DFT results

[LDA] triclinic As2O2S in P1, P1 ordering, 44% unlike pairs (remark: doubtful: it relaxed to a cell whose proportions differ from the given one's by over 8%): mean atomic volume = 18 A^3/atom
[PBEsol] monoclinic Hf2Li4SSe5 in Pm: median ħω of optical transitions = 4.720 eV
[PBEsol] orthorhombic Na2FeC5N6H4O3 in Pnnm, -2% biaxial strain parallel to (001) (remark: without LO-TO splitting): ω_max(Γ) = 3666 cm-1; vs expt.: unstrained Na2FeC5N6H4O3 (Pnnm): highest zone-centre phonon = 3630 cm⁻¹ (FTIR)
[PBEsol] FeCo2Si in P4/mmm, on the lattice of FeCo2Ga: mL (most magnetic element) = 0.066 μB
[OFR2] orthorhombic LuMg3Te4 in Cmmm: electronic DOS in a window of about ±0.2 eV centered on the Fermi energy = 0.362 states/eV per atom
[r2SCAN] monoclinic AgAuCoPtSn4 in Cm, cell parameters taken from CoNiAuAgSn4: electronic DOS in a window of about ±0.2 eV centered on the Fermi energy = 0.449 states/eV per atom
[r2SCAN] monoclinic KO3Ru in P21/c: largest on-site spin moment = 0.493 μB
[r2SCAN] monoclinic BaCaMn4Sb4 in Pm (remark: doubtful: it relaxed to a cell whose proportions differ from the given one's by over 8%): formation energy = -0.5 eV per atom
[PBEsol] tetragonal Mg7MnO8 in P4/mmm, [110] axis strained uniaxially by +1%: mean atomic volume = 10 A^3/atom
[r2SCAN] monoclinic Co7Cr3 in C2/m (remark: doubtful: a missing or small moment may come from starting with too little spin, or none): electronic DOS in a window of about ±0.2 eV centered on the Fermi energy = 1.194 states/eV per atom
[mBEEF] rhombohedral PbZrO3 (lead(II) zirconate) in R-3: mean atomic volume = 18 A^3/atom; vs expt.: PbZrO3 (Pbam): volume = 14.25 Å³/atom (300 K, diffraction)
[r2SCAN+SOC] GaSb in Fm-3m: electronic DOS in a window of about ±0.2 eV centered on the Fermi energy = 0.480 states/eV per atom, Fermi velocity averaged over the Fermi surface = 11.79 10⁵ m/s
[BLYP] rhombohedral Al3Cd2Rh in R-3m, external pressure of 10 GPa: electronic DOS in a window of about ±0.2 eV centered on the Fermi energy = 0.330 states/eV per atom
[r2SCAN] tetragonal AuBaGeZn2 in I4mm: bulk elastic modulus = 65 GPa
[PET-OMat-S (machine-learned potential)] tetragonal CrNi3Pt4 in I4/mmm, [001] axis strained uniaxially by -1.2%: mean atomic volume = 13 A^3/atom
[r2SCAN] tetragonal MgTe (magnesium telluride) in I4/m: calculated minimum vertical band gap = 2.302 eV; vs expt.: MgTe (F-43m): band gap = 3.67 eV (2 K)
[BEEF-vdW] trigonal Co3GeOs2 in P-3m1: magnetization M = 0.4 μB/atom
[PBEsol] cubic SiO2 (silicon(IV) oxide) in Ia-3d, -0.75% biaxial strain parallel to (111): mean atomic volume = 17 A^3/atom; vs expt.: unstrained SiO2 (P3121): volume = 12.62 Å³/atom (diffraction)
[MACE-MPA-0 (machine-learned potential)] tetragonal MnRuSi4 in P4/mmm: formation energy = -0.4 eV per atom
[HSE06] orthorhombic Ag12AuGa3 in Fmm2 (remark: doubtful: the average over energy may be far from the value at the Fermi level itself, and can even change the other way): electronic DOS in a window of about ±0.4 eV centered on the Fermi energy = 0.253 states/eV per atom
[WC] orthorhombic BaCo2Si in Pmmn: electronic DOS in a window of about ±0.2 eV centered on the Fermi energy = 1.011 states/eV per atom, spin polarisation near the Fermi level = -36.19 %, largest on-site spin moment = 1.238 μB
[HSE12] trigonal Al3Cu2 in P-3m1: calculated band gap = 0.0 eV
[r2SCAN] tetragonal SeV3 in I-42m: formation energy = -0.3 eV per atom
[LDA] wurtzite cadmium monosulfide in P63mc, shear strain of +1.5% between the [0001] and [11-20] directions: E_strain = 0.259 meV/atom, shear component of the stress tensor = 0.228 GPa
[r2SCAN] rhombohedral CuNSTi in R-3m: ρ = 5.118 g cm⁻³, average nearest-neighbor distance = 2.131 Å, unit cell dimension a = 3.500 Å, c lattice constant = 28.90 Å, average distance from the Ti site to its 4 nearest neighbors = 2.031 Å
[PBEsol] cubic As3Ga4N in Pm-3m: formation energy = 0.3 eV per atom
[r2SCAN+D3(BJ)] monoclinic Cl6InTl in C2 (remark: doubtful): directionally averaged hole effective mass (harmonic mean) = 1.877 m_0
[r2SCAN] tetragonal BiCu3 in I4/mmm: mean atomic volume = 16 A^3/atom
[r2SCAN] NbVF6 in Fm-3m (remark: not the ground state): calculated band gap = 0.0 eV
[r2SCAN+rVV10] monoclinic MoTe6Zr2 in C2/m: electronic DOS in a window of about ±0.2 eV centered on the Fermi energy = 0.717 states/eV per atom
[PBEsol] Mn2B3 in Cmcm, spins ferromagnetic (remark: without LO-TO splitting): ω_max(Γ) = 944 cm-1
[PBEsol] orthorhombic O4PbSnSr in Cmcm: mean atomic volume = 15 A^3/atom